First-principles data

- δ-MoC: r²SCAN cell volume per atom 10.4 Å³ per atom
- rhombohedral NaSn2As2 (space group R-3m, #166): r²SCAN cell volume per atom 25.9 Å³ per atom; vs measured: volume 25.55 Å³/atom (diffraction)
- monoclinic NaW2S4 (space group P2/m, #10): GGA-PBE cell volume per atom 19.6 Å³ per atom
- trigonal ordered Sc0.5In0.25Ga0.25N (space group P3m1, #156): GGA-PBE cell volume per atom 14.3 Å³ per atom
- hexagonal CoPd (space group P-6m2, #187), uniaxial strain ∥ [11-20]: -1.2%: MEAM (force field) cell volume per atom 13.1 Å³ per atom
- HfTiMo2 (space group P2/m): GGA-PBEsol cell volume per atom 16.6 Å³ per atom
- hexagonal Ni2In (space group P63/mmc): LDA cell volume per atom 13.1 Å³ per atom; vs measured: volume 12.97 Å³/atom (diffraction)
- zincblende InAs (space group F-43m, #216), +0.75% (110) biaxial strain: GGA-PBE cell volume per atom 29.7 Å³ per atom; vs measured: unstrained InAs (F-43m): volume 27.79 Å³/atom (diffraction)
- orthorhombic MgSnO3 (space group Pnma, #62): rigid-ion Morse (force field) cell volume per atom 11.1 Å³ per atom
- fcc Ni, -1% (111) biaxial strain: MEAM (force field) cell volume per atom 10.8 Å³ per atom; vs measured: unstrained Ni (Fm-3m): volume 10.94 Å³/atom (293 K, diffraction)
- tetragonal SnZnO2 (space group P4mm, #99), under 1 GPa: SevenNet-l3i5+D3(BJ) (machine-learned potential) cell volume per atom 15.2 Å³ per atom
- rhombohedral Y3AlO6 (space group R3, #146): SevenNet-0 (machine-learned potential) cell volume per atom 13.1 Å³ per atom
- Sc6InAlN8 (space group Pmmm): GGA-PBE cell volume per atom 11.4 Å³ per atom
- Hg4SeTe3 (space group R3m): MACE-MPA-0+D3(BJ) (machine-learned potential) cell volume per atom 34.0 Å³ per atom
- tetragonal Ba2TiPbO6 (space group P4/mmm, #123): GGA-PBEsol cell volume per atom 14.2 Å³ per atom
- Au9HgSn2 (space group C2), +2% biaxial strain in the (001) plane: GGA-PBE cell volume per atom 19.6 Å³ per atom